## Sn2GeSTe2 (P3m1)
LDA results
remark: doubtful: it includes the strain energy of another functional's geometry
E_f: -0.24 eV per atom

## SrSbBiO6 (P312)
LAK results
E_f: -1.86 eV per atom

## HfNbAsP (P63mc)
PET-OMat-S (machine-learned potential) results
E_f: -0.93 eV per atom

## Au2ZnGeTe4 (I-4)
optPBE-vdW results
E_f: -0.11 eV per atom

## monoclinic BaSrSc₂Se₆ (No. 8)
optB88-vdW results
remark: doubtful: it includes the strain energy of another functional's geometry
E_f: -1.79 eV per atom

## Fr2CsK3I6 (C2/m)
PBEsol results
E_f: -1.63 eV per atom

## cubic Cd₄LaY (No. 216)
rSCAN results
remark: doubtful: it includes the strain energy of another functional's geometry
E_f: -0.36 eV per atom

## orthorhombic InGa₃AsBi₃ (No. 38)
BEEF-vdW results
E_f: -0.04 eV per atom

## trigonal TeBiBr (No. 156)
RPA@r²SCAN results
E_f: -0.57 eV per atom
lab value: formation enthalpy = -127.2 kJ/mol (298 K, from decomposition vapour pressure data)

## orthorhombic AgAuCuSbSe₄ (No. 16)
PET-MAD-S 1.6 (machine-learned potential) results
E_f: 0.07 eV per atom

## NaLi3Be2Te2S2 (Cm)
r2SCAN results
E_f: -1.04 eV per atom

## trigonal CaScCo₂Pb₂ (No. 164)
PET-OMat-S (machine-learned potential) results
E_f: -0.19 eV per atom

## CdPb2HgS3Se (Pm)
r2SCAN results
E_f: -0.52 eV per atom

## hexagonal MgPbSSe (No. 187)
rVV10 results
E_f: -0.95 eV per atom

## monoclinic CdSnPAs (No. 9)
r2SCAN results
E_f: -0.19 eV per atom

## PbGe3Si6 (Imm2)
LDA results
remark: doubtful: it includes the strain energy of another functional's geometry
E_f: 0.11 eV per atom